DFT results

| Formula | Symmetry | System | Functional | Remark | Result | measured |
|---|---|---|---|---|---|---|
| CdNa4S4Zn | I222 | - | DFT (PBEsol) | - | theoretical density 2.989 g cm⁻³; average distance from each atom to its closest neighbor 2.531 Å; cell length a 6.181 Å; unit cell dimension b 6.568 Å; cell parameter along the c axis 10.89 Å; average distance from Zn to its 4 nearest neighbors 2.366 Å | - |
| auric oxide(010) | Fdd2 | t_film = 12.8 Å | PBE+D4 | - | electron affinity 6.24 eV | - |
| RuPdSi4 | R-3m | neutral Pd-on-Ru antisite, 24-atom cell, from the pure elements | DFT (PBEsol) | doubtful | E_f -0.16 eV | - |
| AsGa3InSb3 | Amm2 | - | PBE+D3(BJ) | - | mean atomic volume 29.1 Å³/atom | - |
| Nowotny–Juza AsLiMg(110) | - | t_film = 11.0 Å | WC | - | electron affinity 3.21 eV | - |
| AlInSb2(11-20) | P3m1 | t_film = 8.9 Å | HSE06@PBE | - | computed smallest direct gap 1.870 eV | - |
| FeMn2Sn | Ama2 | - | DFT (PBEsol) | - | density of states N(E) averaged over approximately EF ± 0.2 eV 0.819 states/eV per atom; degree of spin polarisation around EF 24.66 %; highest spin magnetic moment among all atomic sites 1.801 Bohr magnetons | - |
| AgBa2Sb(110) | Fm-3m | t_film = 8.7 Å | DFT (PBEsol) | - | E_vac − E_VBM 2.92 eV | - |
| N5Nb3Ta2 | P-6m2 | neutral Nb vacancy (V_Nb) (site 1 of 2), 40-atom cell, μi = μi(pure element) | r2SCAN meta-GGA | - | E_f 3.97 eV | - |
| La2CCl | R-3m | (11-20) surface, 3.8 Å film | DFT (PBEsol) | - | average distance from each atom to its closest neighbor 2.496 Å; height difference between the highest and lowest nuclei in the film 2.048 Å; smallest interatomic separation 2.357 Å | - |
| PtNiSi2 | Pmc21 | (010) surface, 17.4 Å film | DFT (PBE) | - | work function φ 4.68 eV | - |
| GaTaTe4 | P2/m | - | PBE+rVV10L | doubtful: it includes the strain energy of another functional's geometry | formation enthalpy -0.18 eV atom⁻¹ | - |
| tetragonal zirconium dioxide | - | Nb at the Zr position (Nb_Zr), 1-in-8 replacement | AM05 | - | net μ_spin per cell 0.999 Bohr magnetons; highest spin magnetic moment among all atomic sites 0.778 Bohr magnetons | - |
| Ge2Pt6Si | P-6 | - | rSCAN | doubtful: it includes the strain energy of another functional's geometry | ΔE_mix vs. P-62m Pt2Ge and P-62m Pt2Si 3.524 meV atom⁻¹ | - |
| B6Mg2Mn(001) | C2/m | t_film = 18.6 Å | DFT (PBE) | - | magnetization M 0.29 μ_B/atom | - |
| KAuC2N2 | R-3 | Ba substituting for K (site 1 of 2), 1 in 6 | DFT (PBE) | - | substitution energy E_sub -0.24 eV | - |
| niobium dioxide | P63/mmc | ultrathin sheet, 1-layer | SevenNet-l3i5 (machine-learned potential) | doubtful: it includes the strain energy of another functional's geometry | formation enthalpy -2.16 eV atom⁻¹ | - |
| zinc blende aluminium phosphide | F-43m | - | DFT (PBE) | - | max. Γ phonon freq. (computed cell) 426.3 cm^-1 | - |
| Cr3Si-type Nb3Os | - | neutral Os antisite on the Nb site (Os_Nb), Nb-rich environment, 32 atoms per supercell | SevenNet-0 (machine-learned potential) | - | E_f 1.18 eV | - |
| AgBr8Ga2Na | Amm2 | - | MACE-MPA-0+D3(BJ) (machine-learned potential) | doubtful: the cell and its end members may not have kept one structure | ΔE_mix vs. Cmcm NaGaBr4 and Cmcm AgGaBr4 2.292 meV atom⁻¹ | - |
| Br6MgSn2(10-10) | P-31m | t_film = 12.3 Å | DFT (PBEsol) | - | E_vac − E_VBM 5.98 eV | - |
| Co2NiSi6 | P-3m1 | - | DFT (PBE) | - | density of states N(E) averaged over approximately EF ± 0.4 eV 0.244 states/eV per atom | - |
| HfO6Sr2Zr | C2/m | - | r2SCAN meta-GGA | doubtful: it includes the strain energy of another functional's geometry | ΔE_mix vs. Imma SrZrO3 and Imma SrHfO3 0.385 meV atom⁻¹ | - |
| AsNbPTa(100) | Imm2 | t_film = 10.1 Å | DFT (PBEsol) | - | average distance from each atom to its closest neighbor 2.487 Å; height difference between the highest and lowest nuclei in the film 8.718 Å; smallest interatomic separation 2.360 Å | - |
| MgO4Zn3 | Pm-3m | neutral Zn antisite on the Mg site (Zn_Mg), 32-atom cell, μi = μi(pure element) | MACE-MPA-0 (machine-learned potential) | - | E_f 2.90 eV | - |
| CaMg4Sr | P63mc | - | PBEsol+D3(BJ) | doubtful: it includes the strain energy of another functional's geometry | formation enthalpy -0.10 eV atom⁻¹ | - |
| HfS4Ti(010) | Pc | t_film = 18.6 Å | r2SCAN meta-GGA | - | electron affinity 5.34 eV | - |
| monoclinic indium monoselenide | - | ultrathin sheet, 3 ML | HSE06@PBE | - | computed electronic band gap 1.95 eV | InSe (gamma, layered, R3m): optical gap 1.9 eV (few layers, 2 layers, photoluminescence) |
| TaHfC2 | P-6m2 | neutral C vacancy (next to 2 Hf and 3 Ta), 32-atom cell | optB88-vdW | - | density of states N(E) averaged over approximately EF ± 0.4 eV 0.344 states/eV per atom | - |
| Al2GaP3(100) | I-4m2 | t_film = 7.8 Å | DFT (PBE) | - | γ_surf 0.83 J m-2 | - |
| wurtzite GaSb | P63mc | (10-10) surface, 11.4 Å film | PET-OMat-S+D3(BJ) (machine-learned potential) | - | γ_surf 0.59 J m-2 | - |
| CaGeSi | R3m | (11-20) surface, 3.9 Å film | PBE+D3(BJ) | doubtful | E_vac − E_VBM 3.07 eV | - |